r2SCAN meta-GGA gives FeNi5Ge3 (space group P63/mcm) a B0 of 179 GPa.

r2SCAN meta-GGA gives ordered Mg2Ge0.75Si0.25O4 (space group P-4m2) a B0 of 180 GPa.

r2SCAN+rVV10 predicts that magnesium arsenide (space group Ia-3) has a B0 of 56 GPa.

r2SCAN meta-GGA gives W2Pt2C (space group P63/mmc) a B0 of 300 GPa.

r2SCAN meta-GGA predicts that TaNiAs2 (space group Pnma) has a B0 of 149 GPa.

r2SCAN meta-GGA predicts that Li2ZnPtTi2O8 (space group P212121) has a B0 of 125 GPa.

r2SCAN meta-GGA predicts that ordered Cs0.5K0.5Al3O2N2 (space group C222) has a B0 of 124 GPa.

r2SCAN+rVV10 predicts that ordered Mg0.5Hg0.5Te0.25Se0.75 (space group C2) has a B0 of 48 GPa.

DFT-LDA gives Zr3Si2 (space group P4/mbm) a B0 of 149 GPa.

r2SCAN+rVV10 predicts that FeSb8(BF4)7F36 (space group Pm) has a B0 of 17 GPa.

r2SCAN meta-GGA gives TlSrO2 (space group R-3m) a B0 of 92 GPa.

r2SCAN meta-GGA gives Lu7ScHf6N14 (space group P1) a B0 of 229 GPa.

r2SCAN+rVV10 predicts that ordered InSb0.5As0.5 (space group I-42d) has a B0 of 52 GPa.

r2SCAN meta-GGA gives Pt2AgSi (space group Pnma) (no spin) a B0 of 176 GPa.

Measurements on GaP (F-43m) find a bulk modulus of 88.7 GPa. r2SCAN+rVV10 predicts that cubic gallium phosphide has a B0 of 90 GPa.

r2SCAN meta-GGA predicts that NaLiO (space group P4/nmm) has a B0 of 70 GPa.

r2SCAN+U predicts that NiTh(BO3)2 (space group R-3) has a B0 of 153 GPa.

r2SCAN meta-GGA gives Mn4ScN5 (space group C2/m) a B0 of 200 GPa.

r2SCAN meta-GGA gives NaTi9Ta4NS25 (space group P3) a B0 of 24 GPa.

r2SCAN meta-GGA gives CsC6O3NH4 (space group P21/c) a B0 of 13 GPa.

r2SCAN meta-GGA gives Pt2CuGa (space group I4/mmm) a B0 of 214 GPa.

r2SCAN+rVV10 gives Cs6GaSb3 (space group P21/m) a B0 of 15 GPa.

r2SCAN+U predicts that lithium nickel oxide (space group C2/m) has a B0 of 136 GPa.

r2SCAN+rVV10 gives Mg2Sn3Se8 (space group P213) a B0 of 46 GPa.